First-principles data

* CaIn2SiO6 (Cc), at 2 GPa: r2SCAN meta-GGA (remark: doubtful) hole mass (harmonic mean over directions) 2.341 m_e
* Au8In3Sn (R3m): DFT-LDA volume 19 Å³ per atom
* Mn2Ga5 (P4/mbm), +3.6% biaxial strain in the (110) plane: r2SCAN meta-GGA density of states within about 0.4 eV of the Fermi level 0.440 states/eV per atom, spin polarisation near the Fermi level -6.69 %, largest spin moment on one atom 3.437 μB [expt.: unstrained Mn2Ga5 (P4/mbm): ordered moment = 1.777 μB (for Mn, neutron diffraction)]
* vacancy-ordered double perovskite Cs2TeBr6 (Fm-3m): CHGNet 0.3.0 (machine-learned potential) longitudinal speed of sound in a polycrystal 1.530 km/s, transverse speed of sound in a polycrystal 0.611 km/s, elastic Debye temperature 60.27 K
* TaNO2F6 (C2/m), at 1 GPa: r2SCAN+D3(BJ) volume 13 Å³ per atom
* Au2HgSiS2Se2 (Fmm2): revM11 calculated band gap 4.8 eV
* In3Ga3AsN5 (Pm): r2SCAN meta-GGA mean electron mass 0.08 electron masses
* GaSc2N3 (Cmcm), Cmcm order with 22% unlike pairs: GGA-PBEsol energy relative to the Amm2 order -28.49 meV/atom
* rock-salt HfC (Fm-3m): r2SCAN meta-GGA (remark: without LO-TO splitting) top optical phonon 421 cm⁻¹
* LuCu6N8 (Fm-3m), on the lattice of LuCu6O8: GGA-PBEsol bulk modulus 130 GPa
* Nb2Ir2GaBi (I-42d), on the lattice of Nb2Co2GaBi: GGA-PBEsol bulk modulus 331 GPa
* Hf2TiRu (P4/mmm), -0.75% biaxial strain in the (001) plane: TPSS volume 18 Å³ per atom
* Ru2Mn (P-3m1): MACE-MPA-0 (machine-learned potential) (remark: not the ground state) lowest optical phonon at the zone centre (negative if imaginary) -131.6 cm⁻¹
* CsSnSbBr6 (P312): r2SCAN meta-GGA shear modulus (Hill average) 2.16 GPa, Young's modulus (Hill average) 6.05 GPa, elastic constant C11 17.45 GPa, elastic constant C12 13.98 GPa, elastic constant C13 8.55 GPa
* TiZrCN (R3m): GGA-PBEsol density of states within about 0.2 eV of the Fermi level 0.301 states/eV per atom, mean Fermi velocity 6.612 10⁵ m/s
* WV2C (Cmcm): PET-OMat-S (machine-learned potential) (remark: without LO-TO splitting) top optical phonon 544 cm⁻¹
* LiSbSe2 (R-3m): GGA-PBEsol density 5.312 g/cm³, mean distance to the nearest neighbour 2.798 Å, lattice constant a 4.006 Å, lattice constant c 19.34 Å, mean distance from the Li site to its 6 nearest neighbours 2.777 Å
* Cs2Te3 (Cmc21), +1% uniaxial strain along [100]: HSE06@PBE calculated band gap 1.1 eV
* CoCd2 (Fddd): r2SCAN meta-GGA volume 18 Å³ per atom
* Sc3RuIr2Al3 (P-62m), -1.2% uniaxial strain along [0001]: MACE-MPA-0 (machine-learned potential) volume 17 Å³ per atom
* BaSbO3 (C2/m), +0.75% uniaxial strain along [001]: PET-OMat-S (machine-learned potential) volume 16 Å³ per atom
* SbB3N2P2 (P3m1): MACE-MPA-0 (machine-learned potential) (remark: doubtful: it relaxed to a cell whose proportions differ from the given one's by over 8%) shear modulus (Hill average) 25.41 GPa, Young's modulus (Hill average) 68.46 GPa, elastic constant C11 178.8 GPa, elastic constant C12 71.85 GPa, elastic constant C13 30.42 GPa, elastic constant C33 95.89 GPa
* Mg3P2 (magnesium phosphide) (C2/m), -2.4% biaxial strain in the (001) plane, other dimensions held: DD-PBE0 calculated smallest direct gap 2.563 eV [expt.: unstrained Mg3P2 (Ia-3): band gap = 1.6 eV (approximate value)]
* ordered CdSnAs0.5Sb1.5 (C2): PET-MAD-S 1.6 (machine-learned potential) energy of formation -0.1 eV per atom